DFT results

LDA run on Sc2Te [P63/mmc] finished: density of states within about 0.2 eV of the Fermi energy = 1.915 states/eV per atom
r2SCAN+rVV10+SOC run on BaMgAg2 [R-3m] finished: density of states within about 0.2 eV of the Fermi energy = 0.517 states/eV per atom, average Fermi velocity = 6.163 10⁵ m/s
SCAN+rVV10 run on LaZn3Ga [I4mm] finished: density of states within about 0.2 eV of the Fermi energy = 0.372 states/eV per atom
HSE06 run on Ti4AuAg [P4/mmm] finished: density of states within about 0.2 eV of the Fermi energy = 0.325 states/eV per atom
r²SCAN run on MgIrP [P-6m2] finished: density of states within about 0.2 eV of the Fermi energy = 0.428 states/eV per atom, isotropically averaged Drude plasma energy = 6.968 eV, ab-plane unscreened plasma frequency = 7.896 eV, Drude plasma frequency for light polarized along c = 4.581 eV, orientationally averaged ρλ figure of merit = 9.247 10⁻¹⁶ Ω m², basal-plane ρλ = 7.645 10⁻¹⁶ Ω m²
optB88-vdW run on LaNi3Cu2 [P6/mmm], (0001) biaxial strain, ε∥ = +2.4%, ε⊥ = 0 finished: density of states within about 0.2 eV of the Fermi energy = 0.617 states/eV per atom, strain energy = 13.15 meV per atom, avg. in-plane stress (+ = tension) = 5.854 GPa
mBEEF run on alpha-Sn, under biaxial strain of -1% in the (111) plane finished: density of states within about 0.2 eV of the Fermi energy = 0.046 states/eV per atom, strain energy = 2.521 meV per atom, avg. in-plane stress (+ = tension) = -0.982 GPa
rev-vdW-DF2 run on Li6Ag2B [Fm-3m] finished: density of states within about 0.2 eV of the Fermi energy = 0.415 states/eV per atom
r2SCAN+SOC run on L12 Mn3Pt [Pm-3m], under uniaxial strain of +1.2% in the [110] direction finished: density of states within about 0.2 eV of the Fermi energy = 0.541 states/eV per atom, largest local magnetic moment (spin contribution) = 3.960 μB, largest magnitude of the atomic orbital moment μL = 0.056 μB; vs measured: unstrained Mn3Pt (Pm-3m): ordered moment 3 μB (for Mn, 77 K, neutron powder diffraction)
SCAN run on Zr5AlC2 [P-6m2] finished: density of states within about 0.2 eV of the Fermi energy = 0.390 states/eV per atom
PBEsol run on Cd3S2Se [Immm] finished: density of states within about 0.2 eV of the Fermi energy = 0.172 states/eV per atom
HSE06 run on TaNi2Si2 [I4/mmm] finished: density of states within about 0.2 eV of the Fermi energy = 0.261 states/eV per atom